Computed values

compound  symmetry  case  measured  functional  remark  result
silicon phosphide  C2/m  -  -  r2SCAN+D3(BJ)  -  minimum distance from Si to any other atom 2.251 angstrom
anti-CdI2-type tantalum hemicarbide  -  -  formation enthalpy -47.2 kcal/mol (298 K)  r2SCAN meta-GGA  -  heat of formation -0.73 eV atom⁻¹
TaCo5  C2/m  -  -  DFT (PBEsol)  -  heat of formation -0.08 eV atom⁻¹
Li₂CdPbO₄  P2/m  -  -  MACE-MPA-0 (machine-learned potential)  without LO-TO splitting  highest-frequency Γ mode without LO–TO splitting 498 cm^-1
LaIrGa2  Cmcm  -  -  optB86b-vdW  -  DOS near EF (about ±0.2 eV) 0.651 states/eV per atom
NbW₂Pt₂Al₄  C222  -  -  DFT-LDA  -  calculated energy gap 0.00 eV
KAlSe₂  I4/mcm  +2.4% biaxial strain in the (001) plane  -  r2SCAN meta-GGA  -  strong-absorption onset (α = 10 μm⁻¹) 4.411 eV; reflectivity R(λ = 589 nm) 14.94 %; refractive index at 589 nm 2.260; k (589 nm) 0.000; refractive index at 193 nm 2.648; k (193 nm) 1.903
CuNCO  P2₁/m  +1.5% biaxial strain in the (001) plane, other dimensions held  -  rev-vdW-DF2  doubtful: it relaxed to a cell whose proportions differ from the given one's by over 8%  conduction-band effective mass 1.27 m0
Fe₃Co₄Ga₂  P3̄m1  -  -  HSE06 hybrid DFT  -  DOS near EF (about ±0.2 eV) 0.264 states/eV per atom; near-EF spin polarization -12.12 %; highest spin moment of any atom 3.288 μB
AgCdCO₃H  P6̄m2  -  -  vdW-DF-cx  -  average volume per atom 12.0 Å³/atom
RuCoSi  P4/nmm  -  -  DFT (PBEsol)  -  K0 252 GPa
Ca₂AuO₂Cl  R3̄m  -2% biaxial strain in the (0001) plane  -  HSE06 hybrid DFT  -  average volume per atom 18.5 Å³/atom
lead sulfide  Cmcm  -  PbS (Fm-3m): band gap 0.42 eV (300 K)  HSE06 hybrid DFT  -  calculated energy gap 1.56 eV
In₃ScO₆  R3̄  +1.8% shear strain between [11-20] and [0001]  -  HSE06 hybrid DFT  -  calculated Eg (direct) 3.642 eV
CsLiTlBi  R3m  -  -  MACE-MPA-0 (machine-learned potential)  -  heat of formation -0.34 eV atom⁻¹
Au₇Ge  Fm3̄m  -  -  sX-LDA  doubtful  DOS near EF (about ±0.2 eV) 0.325 states/eV per atom
SrTiSb₂O₈  C2/c  -  -  r2SCAN meta-GGA  -  D_calc 4.653 g/cc; mean nearest-neighbor separation 1.942 angstrom; a 16.70 angstrom; lattice parameter b 5.803 angstrom; cell length c 8.408 angstrom; lattice parameter β (conventional cell) 117.4 °
LaN  Fm-3m  on the lattice of ThN  LaN (rocksalt (B1), Fm-3m): bulk modulus 135 GPa (powder, 300 K, high-pressure XRD)  CHGNet 0.3.0 (machine-learned potential)  -  K0 154 GPa
HgZnS2  P63mc  on the lattice of HgZnSe2  -  Stillinger-Weber (force field)  -  G_Hill 28.88 GPa; Young's modulus (Voigt–Reuss–Hill average) 73.57 GPa; elastic stiffness coefficient c11 96.66 GPa; elastic stiffness coefficient c12 37.16 GPa; elastic stiffness coefficient c13 30.42 GPa; elastic stiffness coefficient c33 97.84 GPa
InGeTe2  P4/mmm  -  -  SCAN  doubtful: it includes the strain energy of another functional's geometry  heat of formation -0.15 eV atom⁻¹
Ga₂Sn₄BiAs  Aem2  +3.6% biaxial strain in the (001) plane  -  r2SCAN+SOC  -  DOS near EF (about ±0.4 eV) 0.141 states/eV per atom
MgZrTe₂  P6₃/mmc  at 0.5 GPa  -  MS2  -  average volume per atom 24.6 Å³/atom
Al₃Sb₂As  Cmcm  -  -  DFT-LDA  -  DOS near EF (about ±0.4 eV) 0.357 states/eV per atom
LaSiO  R3̄m  -  -  vdW-DF2  -  conduction-band effective mass 0.17 m0
LiTiIrSn  F-43m  on the lattice of LiHfIrSn  -  DFT (PBEsol)  -  hole effective mass (harmonic mean over directions) 0.834 m0; G_Hill 58.24 GPa; Young's modulus (Voigt–Reuss–Hill average) 149.1 GPa; elastic stiffness coefficient c11 164.8 GPa; elastic stiffness coefficient c12 87.13 GPa
Ti₄GeC₂P  P6̄m2  -0.5% uniaxial strain along [11-20]  -  DFT (PBEsol)  -  DOS near EF (about ±0.2 eV) 0.384 states/eV per atom; strain energy Es 0.265 meV/atom; σ (uniaxial, tension positive) -1.352 GPa
CrB-type vanadium monoboride  -  -  -  DFT (PBEsol)  -  DOS near EF (about ±0.2 eV) 0.306 states/eV per atom; mean magnitude of the group velocity on the Fermi surface 4.021 10⁵ m/s
Ni₆Au₂SnPb₁₁  Pm  -  -  HSE06 hybrid DFT  -  DOS near EF (about ±0.4 eV) 0.377 states/eV per atom
CeSeF  P63/mmc  -  -  SevenNet-l3i5 (machine-learned potential)  -  G_Hill 39.66 GPa; Young's modulus (Voigt–Reuss–Hill average) 100.7 GPa; elastic stiffness coefficient c11 147.5 GPa; elastic stiffness coefficient c12 75.49 GPa; elastic stiffness coefficient c13 32.65 GPa; elastic stiffness coefficient c33 104.8 GPa
HfPt2Se4Te2  Cm  -1% biaxial strain in the (001) plane  -  DFT-LDA  -  DOS near EF (about ±0.2 eV) 0.217 states/eV per atom
Pb₂Hg₂SnSe₅  R3m  -  -  vdW-DF2  doubtful: it includes the strain energy of another functional's geometry  heat of formation -0.17 eV atom⁻¹
Be₂ZnCd₂SSe₄  Cm  P1 order with 50% unlike pairs  -  r2SCAN meta-GGA  -  heat of formation -0.81 eV atom⁻¹